First-principles data

DFT (PBEsol) run on In2MoO6 (P-31m) finished: shear modulus (Hill average) = 93.04 GPa, Young's modulus (Hill average) = 241.0 GPa, elastic constant C11 = 321.5 GPa, elastic constant C12 = 146.8 GPa, elastic constant C13 = 142.7 GPa
DFT (PBEsol) run on Hf₂BiLiO₆ (I4̄2m) finished: mean electron effective mass = 0.46 electron masses
DFT (PBE) run on B₄P₂AsSb (Cm) finished: calculated band gap = 0.60 eV
r2SCAN meta-GGA run on ordered In₀.₂₅Ga₀.₇₅As (P3m1) finished: lattice constant a = 4.072 Å, lattice constant c = 26.95 Å, density = 5.353 g/cm³, mean distance to the nearest neighbour = 2.485 Å
PET-OMat-S (machine-learned potential) run on ordered In₀.₅Al₀.₅P (P3m1) finished: shear modulus (Hill average) = 37.97 GPa, Young's modulus (Hill average) = 96.22 GPa, elastic constant C11 = 121.2 GPa, elastic constant C12 = 47.39 GPa, elastic constant C13 = 34.46 GPa, elastic constant C33 = 145.2 GPa
HSE03 run on ordered Hf₀.₇₅Zr₀.₂₅O₂ (Pmm2) finished: calculated smallest direct gap = 5.968 eV
GW (G₀W₀@PBE) run on InHF₂ (P4/mmm), (001) biaxial strain, ε = +3% finished: calculated band gap = 2.80 eV
PET-MAD-S 1.6 (machine-learned potential) run on InSb (P4/mmm), pressure: 1.5 GPa (remark: without LO-TO splitting) finished: highest zone-center phonon frequency = 134 cm⁻¹ [measured: InSb (zincblende, F-43m) at ambient pressure: highest zone-centre phonon = 179.6 cm⁻¹ (300 K, polarized micro-Raman)]